Calculated properties

- open-framework Si (Si24): r2SCAN meta-GGA atomic volume 21.6 Å³/atom [expt.: Si (Fd-3m): volume 20.02 Å³/atom (300 K, diffraction)]
- Au-Cu-Pd-Sn compound AuCuPdSn (P3m1, trigonal): PET-OMat-S (machine-learned potential) (remark: without LO-TO splitting) highest Γ-point phonon frequency 224 cm-1